Computed values

Crystal, Space group, System, Functional, Remark, Ionization potential [eV], experiment
rock-salt BaTe, Fm-3m, "(110) surface, 12.5 Å film", PBEsol, -, 3.89, "BaTe (cubic, Fm-3m): ionisation energy 4.8 eV (298 K, photoelectric threshold)"
hexagonal GaS, P63mc, "two-dimensional (2D) nanosheet, 2 layers thick", r2SCAN+rVV10, -, 6.19, GaS (P63/mmc): ionisation energy 6.5 eV (ultraviolet photoemission in ultrahigh vacuum)
orthorhombic perovskite MgGeO3, -, "(100) surface, thickness t = 10.3 Å", HSE06@PBE, -, 7.73, -
hexagonal diamond (C), -, "(10-11) surface, H-terminated 4.8 Å slab", PBEsol+D3, -, 3.99, -
rhombohedral BiSbSe3, R3m, "two-dimensional (2D) nanosheet, 1L", LDA, -, 5.66, -
HgZnSSe, R3m, "(11-20) surface, 8.1 Å film", PBEsol, -, 5.70, -
orthorhombic Sn2S3Se, Pmn21, "two-dimensional (2D) nanosheet, 1L", PBE+D3(BJ), doubtful, 6.21, -
tetragonal MgCdO2, P4/mmm, "(110) surface, thickness t = 4.6 Å", PBE, -, 4.29, -
In2Ga3PAs4, I-4m2, "(100) surface, 6.1 Å film", TPSS, -, 4.89, -
InGaAsP, Pmc21, "(010) surface, 21.5 Å film", PBE, -, 4.81, -
zinc-blende SnC, F-43m, "(110) surface, 5.3 Å film, hydrogen-capped", WC, -, 4.63, -
cubic ZrOS, -, "(001) surface, thickness t = 8.5 Å", PBEsol, -, 4.87, -
GeBiSbSe4, R3m, "sheet, 1 layer", rev-vdW-DF2, doubtful, 5.88, -
rhombohedral PbHgS2, R3m, "(11-20) surface, thickness t = 8.2 Å", LDA, -, 5.44, -
orthorhombic GeSc2Se2Te2, Imm2, "(010) surface, thickness t = 8.7 Å", HSE06, -, 5.26, -
monoclinic MnWO4, P2/c, "(001) surface, thickness t = 5.0 Å", PBE, -, 5.75, -
HfZr2S6, P-3m1, "(11-20) surface, 7.0 Å film", PBE, -, 5.82, -
orthorhombic WMoS4, Pmma, "two-dimensional (2D) nanosheet, 1L", HSE06, -, 6.21, -
monoclinic ScNbP2Br2, Pm, "two-dimensional (2D) nanosheet, 2 layers thick", HSE03, doubtful, 5.99, -
tetragonal LiAlO2, P41212, "(001) surface, thickness t = 7.8 Å", HSE06, -, 7.49, -
BiSbS3, -, two-dimensional (2D) nanosheet, PBE+D3(BJ), -, 5.86, -
YTeCl, P63mc, "(11-20) surface, 6.4 Å film", PBEsol, -, 4.99, -
rhombohedral SrTiNi2Sb2, R3m, "(11-20) surface, thickness t = 6.5 Å", PBE, -, 3.81, -
monoclinic Ge2SeTe, Cm, "(010) surface, thickness t = 8.1 Å", PBEsol, -, 4.71, -
tetragonal GeSiO4, P-421m, "(001) surface, thickness t = 5.6 Å", HSE06@PBE, -, 9.45, -
monoclinic Sn2SSe3, Pc, "two-dimensional (2D) nanosheet, 1L", r2SCAN, doubtful, 6.40, -
MoSe2, -, "P substituting for Se in a sheet, 7.14% P", PBE0@PBE, -, 5.81, -
rhombohedral Ga2NP, R3m, "(11-20) surface, thickness t = 7.1 Å", PBE, -, 5.31, -
MnBiSbTe4, -, two-dimensional (2D) nanosheet, LDA, -, 4.66, -
HfZrO4, P21/c, "(001) surface, 10.7 Å film", vdW-DF2, -, 6.70, -
rhombohedral AlBAsSb, R3m, "(11-20) surface, thickness t = 7.8 Å", r2SCAN+D3(BJ), -, 5.19, -
BiSbSeTe2, -, two-dimensional (2D) nanosheet, r2SCAN+rVV10, -, 5.39, -